DFT results

Compound	Symmetry	Method	Remark	Formation enthalpy [eV per atom]	experiment
Mg₂LaS₃	P-3m1, trigonal	r2SCAN+SOC	-	-1.84	-
BaAgGa	P4/nmm	SOGGA	-	-0.29	-
MgB₂C₂	Pnnm, orthorhombic	LDA	doubtful: it includes the strain energy of another functional's geometry	-0.16	-
TiNi₂Al	P6₃/mmc, hexagonal	r2SCAN	-	-0.57	-
K₂MgZrS₄	P2/m, monoclinic	LDA	-	-1.64	-
Cs2BaCa2Se4	C2/m	PET-OMAD-S (machine-learned potential)	-	-1.61	-
MgIn₄As₄Se	R3m, rhombohedral	LDA	doubtful: it includes the strain energy of another functional's geometry	-0.37	-
RhAg	Pm-3m	RPA@PBEsol	doubtful: it includes the strain energy of another functional's geometry	0.44	-
BaSr₃Pd	Pm-3m, cubic	TPSS	-	-0.22	-
Cr₂Pt₄NiPd	I4/mmm, tetragonal	HSE06	-	-0.36	-
Na₂InLaIBr₅	P1, triclinic	PET-MAD-S 1.6 (machine-learned potential)	-	-1.81	-
CuTlSe₂	P-4m2, tetragonal	r2SCAN	-	-0.30	CuTlSe2 (I-42d): formation enthalpy -97.91 kJ/mol, or -0.2537 eV/atom (298 K, EMF with Cu4RbCl3I2 solid electrolyte)
LaTeF	P4/nmm, tetragonal	PBEsol	-	-2.73	-
LaInCN₂O₂	P3m1, trigonal	r2SCAN	-	-1.50	-
Zr₃N₂	R-3m, rhombohedral	HSE06	-	-1.54	-
CdRhF₆	R-3, rhombohedral	SevenNet-l3i5 (machine-learned potential)	-	-1.80	-
Pb₂ZnS₃	Immm, orthorhombic	MACE-MPA-0 (machine-learned potential)	-	-0.45	-
MgZrAu₂	P6₃/mmc, hexagonal	vdW-DF	doubtful: it includes the strain energy of another functional's geometry	-0.49	-
YPd6Zn	P4/mmm	MACE-MPA-0 (machine-learned potential)	-	-0.57	-
ordered PbSe₀.₈Te₀.₂	R3m, rhombohedral	LDA	-	-0.25	-
ScPtNiSn	F-43m, cubic	HSE06	-	-0.86	-
Au₄AgIn	C2/m, monoclinic	PET-OMat-S (machine-learned potential)	-	-0.11	-
HfTi₂GeC₄	P3m1, trigonal	r2SCAN	-	-0.21	-
InGa₄As₂P₃	R3m, rhombohedral	LDA	-	-0.32	-